DFT results

AlLaZn in C2/m, no. 12
functional: r²SCAN
cell volume per atom: 23.1 Å^3/atom

Se<sub>3</sub>Ti in P2<sub>1</sub>/m, no. 11
functional: rev-vdW-DF2
cell volume per atom: 21.2 Å^3/atom

Ag<sub>2</sub>AlLa<sub>8</sub> in C2/m, no. 12
functional: r²SCAN+SOC
cell volume per atom: 32.0 Å^3/atom

Ag<sub>3</sub>BrI<sub>2</sub> in Imm2, no. 44
functional: PBEsol
cell volume per atom: 31.9 Å^3/atom

PtAu3Pd2Cu6 in I4mm
functional: r²SCAN
cell volume per atom: 13.9 Å^3/atom

Ba<sub>2</sub>Li<sub>2</sub>S<sub>5</sub>Th in C2/m, no. 12
functional: HSE06
cell volume per atom: 25.0 Å^3/atom

TaRh2Zn in I4/mmm
functional: PET-MAD-S 1.6 (machine-learned potential)
cell volume per atom: 14.7 Å^3/atom

AcLaS4 in Cm
functional: r²SCAN
cell volume per atom: 27.3 Å^3/atom

Mo<sub>2</sub>Ti in P-3m1, no. 164
functional: r²SCAN
cell volume per atom: 15.7 Å^3/atom

HfTiV2O8 in Pm
functional: PET-OMat-S (machine-learned potential)
cell volume per atom: 17.7 Å^3/atom

As<sub>2</sub>Mo in P2<sub>1</sub>, no. 4
functional: PBEsol
cell volume per atom: 16.7 Å^3/atom
experiment: As2Mo (C2): volume 16.77 Å³/atom (diffraction)

GeHfO<sub>6</sub>Zn<sub>2</sub> in R3, no. 146
functional: rMS-RPBEl
cell volume per atom: 11.0 Å^3/atom

CoFe<sub>2</sub>Pt<sub>3</sub> in Cmmm, no. 65
functional: SevenNet-0 (machine-learned potential)
cell volume per atom: 13.4 Å^3/atom

ordered TiCoCuGa<sub>0.5</sub>Al<sub>0.25</sub>In<sub>0.25</sub> in I-42m, no. 121
functional: PBEsol
cell volume per atom: 12.9 Å^3/atom

LiBa2AlS4 in P21/m
functional: r²SCAN
cell volume per atom: 25.0 Å^3/atom

In<sub>4</sub>Pt in P4/nbm, no. 125
functional: PET-OMat-S (machine-learned potential)
cell volume per atom: 24.9 Å^3/atom

Cu<sub>8</sub>Rh<sub>2</sub>TaTi in P-4m2, no. 115
functional: r²SCAN
cell volume per atom: 12.6 Å^3/atom

ScZr<sub>8</sub> in P6/mmm, no. 191
functional: PET-MAD-S 1.6 (machine-learned potential)
cell volume per atom: 23.3 Å^3/atom

tetragonal strontium iron molybdenum oxide in I4/m
functional: PBEsol
cell volume per atom: 12.1 Å^3/atom
experiment: Sr2FeMoO6 (I4/mmm): volume 12.28 Å³/atom (diffraction)

InN<sub>3</sub>O<sub>6</sub>Tl<sub>2</sub> in C2, no. 5
functional: MACE-MPA-0 (machine-learned potential)
cell volume per atom: 17.9 Å^3/atom

Mo<sub>5</sub>Ta in P-3m1, no. 164
functional: r²SCAN
cell volume per atom: 16.0 Å^3/atom

Lu<sub>2</sub>Pd<sub>6</sub>Sc<sub>3</sub>Y in Immm, no. 71
functional: PBEsol
cell volume per atom: 18.7 Å^3/atom

MoFe4 in I4/m
functional: EAM (force field)
cell volume per atom: 12.4 Å^3/atom

GaMoTa<sub>2</sub>Zn in Pmc2<sub>1</sub>, no. 26
functional: SG4
cell volume per atom: 15.6 Å^3/atom

GeRhSc in Pnma, no. 62
functional: r²SCAN
cell volume per atom: 16.6 Å^3/atom

Nb<sub>2</sub>O<sub>15</sub>Sr<sub>5</sub>V<sub>2</sub> in P3m1, no. 156
functional: HSE06
cell volume per atom: 12.5 Å^3/atom

CsLiSeO4 in F-43m
functional: SevenNet-0 (machine-learned potential)
cell volume per atom: 20.6 Å^3/atom

NiPd<sub>2</sub>Tl in P4/mmm, no. 123
functional: PBEsol
cell volume per atom: 15.2 Å^3/atom

LaYSbO2 in I4mm
functional: MACE-MPA-0 (machine-learned potential)
cell volume per atom: 21.3 Å^3/atom

Pd<sub>2</sub>Pt<sub>3</sub>Zn<sub>4</sub> in P-3m1, no. 164
functional: r²SCAN+D3(BJ)-ATM
cell volume per atom: 14.1 Å^3/atom

iodide of Millon's base (Hg<sub>2</sub>IN)
functional: HSE06
cell volume per atom: 28.5 Å^3/atom

ordered Cd<sub>0.25</sub>Zn<sub>0.5</sub>Hg<sub>0.25</sub>Se in I-4, no. 82
functional: PBEsol
cell volume per atom: 25.3 Å^3/atom